DFT results

| compound | space group | case | theory | remark | result | measured |
|---|---|---|---|---|---|---|
| gallium aluminum antimonide GaAl6Sb7 | I-4m2, No. 119 | - | GGA-PBEsol | - | hole effective mass (harmonic mean over directions) 0.154 mₑ | - |
| lead strontium zirconium oxide PbSrZr2O6 | Cmmm, No. 65 | - | GGA-PBEsol | - | calculated smallest valence-to-conduction band gap at the same k-point 3.096 eV | - |
| AlB3N4 | Pmm2, No. 25 | at 1.5 GPa | HSE06@PBE | - | calculated bandgap 3.7 eV | - |
| rhodium silicide Rh3Si2 | P-3m1, No. 164 | -1% biaxial strain in the (0001) plane | r2SCAN meta-GGA | - | calculated bandgap 0.0 eV | - |
| yttrium lutetium chloride YLuCl6 | - | 2D sheet, +3% biaxial strain in its plane | GGA-PBE | - | electron affinity 3.1 eV | - |
| YInGa2Al2As6 | Cm, No. 8 | - | GGA-PBEsol | - | calculated smallest valence-to-conduction band gap at the same k-point 0.595 eV | - |
| magnesium manganese oxide MgMnO2 | R3m, No. 160 | - | PET-OMat-S (machine-learned potential) | - | cell volume per atom 13 Å3/atom | - |
| MgCdHF3 | Cmcm, No. 63 | +1% biaxial strain in the (001) plane | PET-OMat-S (machine-learned potential) | - | strain energy Es 0.830 meV atom⁻¹; mean biaxial stress (tension positive) 1.018 GPa | - |
| ordered CoSi0.25Ge0.75 | R3, No. 146 | -1% biaxial strain in the (0001) plane | GGA-PBEsol | - | a-axis length 6.351 angstrom; lattice constant c 7.855 angstrom; crystal density 8.747 g/cm^3; average nearest-neighbour interatomic distance 2.332 angstrom; shortest center-to-vertex distance in the Co coordination polyhedron 2.324 angstrom; d_max from Co to its first coordination shell 2.801 angstrom | - |
| α-Ta2C | P-3m1 | - | GGA-PBEsol | - | a-axis length 3.097 angstrom; lattice constant c 4.925 angstrom; crystal density 15.18 g/cm^3; average nearest-neighbour interatomic distance 2.180 angstrom | a = 3.097, c = 4.94 Å, density 15.1 g/cm³ (298 K) |
| ordered W0.5Mo0.5O3 | P2_1, No. 4 | +1% uniaxial strain along [100] | GGA-PBEsol | - | cell volume per atom 14 Å3/atom | - |
| zirconium vanadium nitride Zr3VN4 | Pm-3m, No. 221 | - | LAK | - | density of electronic states g(E) within roughly 0.4 eV on either side of the Fermi level 0.196 states/eV per atom; largest on-site spin moment 2.227 μ_B | - |
| B2Te5 | I4/m, No. 87 | - | revPBE | - | me* 0.32 mₑ | - |
| Ag2PdSn intermetallic | Pm, No. 6 | - | r2SCAN meta-GGA | - | a-axis length 5.176 angstrom; b-axis lattice constant 4.726 angstrom; lattice constant c 5.817 angstrom; crystal density 10.29 g/cm^3; average nearest-neighbour interatomic distance 2.829 angstrom; conventional unit-cell parameter β 90.91 ° | - |
| Pt3Al | Pm-3m | - | DFT-LDA | - | cell volume per atom 14 Å3/atom | - |
| InCN2 | P6_3/mmc, No. 194 | - | optB88-vdW | doubtful | density of electronic states g(E) within roughly 0.2 eV on either side of the Fermi level 0.230 states/eV per atom | - |
| ordered Ba0.5Ca0.5ZrO3 | P4/mmm, No. 123 | - | GGA-PBEsol | - | crystal density 5.316 g/cm^3; average nearest-neighbour interatomic distance 2.229 angstrom; a-axis length 4.146 angstrom; lattice constant c 8.286 angstrom; average distance from the Zr site to its 6 nearest neighbors 2.073 angstrom | - |
| double perovskite Ba2ZnMoO6 | - | - | PET-OMat-S (machine-learned potential) | - | cell volume per atom 14 Å3/atom | - |
| platinum silicide PtSi | F-43m, No. 216 | at 12 GPa | GGA-PBEsol | - | density of electronic states g(E) within roughly 0.2 eV on either side of the Fermi level 0.386 states/eV per atom; mean carrier speed at the Fermi energy 9.768 10⁵ m/s; H − H(Pnma) 688.8 meV atom⁻¹ | - |
| CdCl2 | R-3m | +0.75% uniaxial strain along [1-100] | PBE+D3(BJ) | - | strain energy Es 0.125 meV atom⁻¹; longitudinal stress in uniaxial tension (+) or compression (−) 0.323 GPa | - |
| ordered Ge0.625Si0.375 | P3m1, No. 156 | +0.5% biaxial strain in the (0001) plane | GGA-PBE | - | cell volume per atom 23 Å3/atom | - |
| ordered InGa0.5Al0.5O3 | R3, No. 146 | - | PW91 | - | me* 0.21 mₑ | - |
| indium sodium oxide In3Na5O4 | Pm, No. 6 | - | GGA-PBEsol | - | crystal density 3.817 g/cm^3; average nearest-neighbour interatomic distance 2.199 angstrom; a-axis length 6.002 angstrom; b-axis lattice constant 6.303 angstrom; lattice constant c 6.629 angstrom; conventional unit-cell parameter β 114.8 ° | - |
| indium gallium aluminum antimonide InGaAlSb3 | P3m1, No. 156 | +1.2% uniaxial strain along [11-20] | GGA-PBEsol | without LO-TO splitting | highest phonon wavenumber at q = 0 (without LO–TO splitting) 310 cm-1 | - |
| maricite NaMnPO4 | Pnma, No. 62 | -1.5% biaxial strain in the (100) plane | r2SCAN meta-GGA | not the ground state; doubtful | hole effective mass (harmonic mean over directions) 5.570 mₑ | - |
| IrAgCuIn intermetallic | Pmmm, No. 47 | -2.25% biaxial strain in the (001) plane | WC | - | density of electronic states g(E) within roughly 0.2 eV on either side of the Fermi level 0.268 states/eV per atom; mean carrier speed at the Fermi energy 6.713 10⁵ m/s | - |
| cadmium tin sulfide CdSn5S6 | Cmm2, No. 35 | - | r2SCAN meta-GGA | - | me* 0.24 mₑ | - |
| ordered Hf0.5Ti0.5C | Pmmn, No. 59 | - | GGA-PBE | - | E_f -0.9 eV atom⁻¹ | - |
| barium titanium lead oxide Ba2TiPbO6 | Fm-3m, No. 225 | - | GGA-PBEsol | - | cell volume per atom 14 Å3/atom | - |
| ordered Ge0.1Si0.9 | I-4m2, No. 119 | -1.6% uniaxial strain along [100] | GGA-PBEsol | - | calculated bandgap 0.3 eV | - |
| zirconium nitride ZrN | P6_3/mmc, No. 194 | +0.5% uniaxial strain along [0001] | AM05 | - | cell volume per atom 12 Å3/atom | unstrained ZrN (Fm-3m): volume 11.99 Å³/atom (diffraction) |
| ilmenite-type MgSnO3 | R-3 | - | DFT-LDA | - | cell volume per atom 11 Å3/atom | - |